Calculated properties

When orthorhombic HfMo2VO8 (C222) is calculated with DFT (r2SCAN) (remark: not the ground state), the total magnetic moment per atom is 0.42 Bohr magnetons per atom.

When matlockite-type gadolinium oxychloride (+3% uniaxial strain along [001]) is calculated with DFT (PBEsol), the total magnetic moment per atom is 2.33 Bohr magnetons per atom.

We ran DFT (PBEsol) on tetragonal WFeNi6 (P4/mmm) (at 5 GPa) and found that its total magnetic moment per atom is 0.57 Bohr magnetons per atom.

We ran DFT (r2SCAN) on Ta2MoO6 (P-31m) and found that its total magnetic moment per atom is 0.38 Bohr magnetons per atom.

When orthorhombic CrAu5 (Cmmm) (-2.4% uniaxial strain along [010]) is calculated with DFT (PBEsol), the total magnetic moment per atom is 0.69 Bohr magnetons per atom.

When cubic Ni7Ge (Fm-3m) is calculated with LAK, the total magnetic moment per atom is 0.55 Bohr magnetons per atom.

When monoclinic iron(III) niobate (P2/c) (-2% biaxial strain in the (001) plane) is calculated with mBJ, the total magnetic moment per atom is 0.83 Bohr magnetons per atom.

We ran r²SCAN+rVV10 on monoclinic MoMnSe4 (C2/m) (on the lattice of CrMnSe4) and found that its total magnetic moment per atom is 0.78 Bohr magnetons per atom.

When tetragonal Fe6GaIn (P4/mmm) (on the lattice of Fe6GaAl) is calculated with hybrid DFT (HSE06) (remark: doubtful: it relaxed to a cell whose proportions differ from the given one's by over 8%), the total magnetic moment per atom is 2.11 Bohr magnetons per atom.

We ran DFT (r2SCAN) on orthorhombic Ti3Co5 (Cmmm) and found that its total magnetic moment per atom is 0.24 Bohr magnetons per atom.

We ran HSE12s on HfFe2Pd9 (P4/mmm) (+2% biaxial strain in the (110) plane, other dimensions held) and found that its total magnetic moment per atom is 0.77 Bohr magnetons per atom.

When Hf2TiO5 (Cmc21) (at 8 GPa) is calculated with r²SCAN+D3(BJ) (remark: doubtful: the cells may differ in a second way, such as a distortion that only some of them made, so their differences needn't come from the stated change), the total magnetic moment per atom is 0.25 Bohr magnetons per atom.

When rhombohedral NiGeO3 (R-3) (R-3 order with 25% unlike pairs) is calculated with vdW-DF-C09, the total magnetic moment per atom is 0.40 Bohr magnetons per atom.

We ran DFT (r2SCAN) on Re3Se2Te4 (P-6m2) and found that its total magnetic moment per atom is 0.29 Bohr magnetons per atom.

We ran optB86b-vdW+SOC on cubic Pu4As3P (Pm-3m) and found that its total magnetic moment per atom is 2.25 Bohr magnetons per atom.

We ran DFT-LDA on cubic WCo7 (Fm-3m) (+2% biaxial strain in the (001) plane) and found that its total magnetic moment per atom is 0.86 Bohr magnetons per atom.

When trigonal FeCo9Ni2 (P3m1) is calculated with DFT (r2SCAN), the total magnetic moment per atom is 1.63 Bohr magnetons per atom.

We ran hybrid DFT (HSE06) on trigonal Hf3CrSe8 (P-3m1) and found that its total magnetic moment per atom is 0.25 Bohr magnetons per atom.

We ran hybrid DFT (HSE06) on monoclinic Au2Ni2TeO6 (C2/m) (remark: not the ground state) and found that its total magnetic moment per atom is 0.36 Bohr magnetons per atom.

We ran DFT (r2SCAN) on MnSn2 (I4/mcm) and found that its total magnetic moment per atom is 1.14 Bohr magnetons per atom.

When VMn2Ge (P4/mmm) (+2.4% biaxial strain in the (100) plane, other dimensions held) is calculated with LDA+SOC, the total magnetic moment per atom is 0.22 Bohr magnetons per atom.

When orthorhombic Ir2Ni (Cmmm) is calculated with hybrid DFT (HSE06), the total magnetic moment per atom is 0.66 Bohr magnetons per atom.

When TaNbMn2Ni4 (P4/mmm) (-0.5% uniaxial strain along [001]) is calculated with DFT (PBEsol), the total magnetic moment per atom is 0.57 Bohr magnetons per atom.

When rhombohedral Sr2La2NiW2O12 (R-3m) is calculated with hybrid DFT (HSE06), the total magnetic moment per atom is 0.11 Bohr magnetons per atom. Experimentally, Sr2La2NiW2O12 (R-3) has a saturation moment per atom of 0.1016 μB (powder, 2 K, SQUID saturation magnetization).

We ran B3LYP on trigonal Sn2NiF6 (P-3) (spins ferromagnetic) and found that its total magnetic moment per atom is 0.22 Bohr magnetons per atom.

When tetragonal Ru8Ag (I4/mmm) is calculated with DFT (PBEsol), the total magnetic moment per atom is 0.32 Bohr magnetons per atom.

When tetragonal Mn3FePt2 (P4/mmm) is calculated with OFR2, the total magnetic moment per atom is 1.88 Bohr magnetons per atom.

When orthorhombic Hf4Fe4Cu2Rh2AlIn3 (Fmm2) (-0.5% biaxial strain in the (001) plane) is calculated with hybrid DFT (HSE06), the total magnetic moment per atom is 0.33 Bohr magnetons per atom.

We ran DFT (r2SCAN) on monoclinic Mg2MnCl6 (C2/m) (spins ferromagnetic) and found that its total magnetic moment per atom is 0.56 Bohr magnetons per atom.

We ran DFT (r2SCAN) on tetragonal UCo5Si3 (P4/mmm) and found that its total magnetic moment per atom is 0.82 Bohr magnetons per atom.

We ran v2-sregTM on Pt2VNiGe2 (P-4m2) and found that its total magnetic moment per atom is 0.36 Bohr magnetons per atom.

We ran HSE06+SOC on C8H24N6NiO4 (P-1) and found that its total magnetic moment per atom is 0.05 Bohr magnetons per atom.